Co2CaSi2 (I4/mmm, No. 139), +2% uniaxial strain along [110]; HSE06; mean atomic volume 14.8 A^3/atom
ZrVW2N2 (Amm2); r2SCAN; density of states within about 0.2 eV of the Fermi energy 0.553 states/eV per atom; orientationally averaged unscreened plasma frequency 3.682 eV; direction-averaged ρλ 13.11 10⁻¹⁶ Ω m²
Ga3CuAs2Te2 (P-4m2, No. 115); HSE06; lowest q = 0 optical phonon frequency ν_opt (minus sign if imaginary) 50.00 cm-1
Ir4As4Te3Se (R3, No. 146); DD-RSH-CAM; calculated VBM–CBM gap 1.33 eV
Zr3Te3SSe2 (Cm, No. 8); rVV10; bulk modulus B_0 29 GPa
InPt2Zn (Pmm2, No. 25), -0.5% biaxial strain in the (010) plane; r2SCAN; mean atomic volume 16.0 A^3/atom
Al4GaN5 (I-4, No. 82); HSE06; cell length a 6.942 angstrom; length of lattice vector c 4.392 angstrom; calculated density 3.886 g/cm³; ⟨d_NN⟩ 1.894 angstrom; mean Al–neighbor distance (4 nearest neighbors) 1.889 angstrom
aluminum antimonide (P63/mmc, No. 194), +2% biaxial strain in the (0001) plane; MACE-MPA-0 (machine-learned potential); mean atomic volume 23.9 A^3/atom; vs measured: unstrained AlSb (F-43m): volume = 28.86 Å³/atom (diffraction)
GaInS3 (Cmc21, No. 36), +1.5% biaxial strain in the (010) plane; PET-OMat-S+D3(BJ) (machine-learned potential) (remark: without LO-TO splitting); highest phonon wavenumber at q = 0 (without LO–TO splitting) 366 cm-1
Pb3Ge2S3Se2 (R3m, No. 160); PBEsol (remark: doubtful: the cell is unstable against strain in DFT); elastic stiffness constant C11 87.10 GPa; elastic stiffness constant C12 38.66 GPa; elastic stiffness constant C13 37.53 GPa; elastic stiffness constant C33 73.50 GPa; elastic stiffness constant C44 -5.99 GPa
TaCr2 (Fd-3m); MN12-SX; calculated VBM–CBM gap 0.00 eV
Hg2Cd3S2Te3 (Imm2), on the lattice of Hg2Zn3S2Te3; r2SCAN; lowest q = 0 optical phonon frequency ν_opt (minus sign if imaginary) -29.05 cm-1
Fe7Pt2 (P-31m, No. 162); TM; E_form 0.01 eV/atom
WTa4 (I4/m, No. 87); HSE06; density of states within about 0.2 eV of the Fermi energy 0.796 states/eV per atom
Cu4CdCaO6 (Pmm2, No. 25), +3% biaxial strain in the (100) plane, other dimensions held; PBEsol; density of states within about 0.4 eV of the Fermi energy 0.303 states/eV per atom; average in-plane normal stress (+ tensile, − compressive) 4.143 GPa
Hg3CdSe4 (I-42m, No. 121); r2SCANh+SOC (remark: doubtful: the k-mesh, or the interpolation on it, may be too coarse); calculated VBM–CBM gap 0.19 eV